Calculated properties

rhombohedral Al₅Ta [R3̄c] was studied in PET-OMat-S (machine-learned potential), where its volume equals 16.4 Å³/atom.
monoclinic ordered In₀.₇₅Ga₀.₂₅P₀.₇₅Sb₀.₂₅ [Pm] (-1% uniaxial strain parallel to [010]) was studied in DFT-PBEsol, where its volume equals 26.0 Å³/atom.
tetragonal Ti₂CO₂ [I4̄m2] (under an applied pressure of 2 GPa) was studied in MACE-MPA-0 (machine-learned potential), where its volume equals 14.1 Å³/atom.
monoclinic ordered MoTiSi₁.₅Ge₀.₅ [Pm] (biaxial ε_∥ = -1%, (001) plane) was studied in PET-OMAD-S (machine-learned potential), where its volume equals 14.8 Å³/atom.
Within DFT-PBEsol, wurtzite aluminum nitride is found to have a volume of 10.5 Å³/atom. In experiments on it, the volume is 10.43 Å³/atom (diffraction).
Within SevenNet-0 (machine-learned potential), AgCuSn2 [Pnnm] (remark: doubtful: it relaxed to a cell whose proportions differ from the given one's by over 8%) is found to have a volume of 21.7 Å³/atom.
Within PET-OMat-S (machine-learned potential), orthorhombic Ti₂N₂O [Cmc2₁] (+1% uniaxial strain parallel to [100]) is found to have a volume of 16.6 Å³/atom.
cubic Al₄YPr [F4̄3m] was studied in DFT-PBE, where its volume equals 20.9 Å³/atom.
Within MACE-MPA-0 (machine-learned potential), cubic AlCuCo [F4̄3m] is found to have a volume of 14.2 Å³/atom.
Zn6S2SeTe3 [Cm] was studied in DFT (LDA), where its volume equals 23.2 Å³/atom.
Within DFT-PBEsol, CsCl-type RuSi [Pm-3m] is found to have a volume of 12.3 Å³/atom.
tetragonal VCuOTe [P4/nmm] was studied in MACE-MPA-0 (machine-learned potential), where its volume equals 17.0 Å³/atom.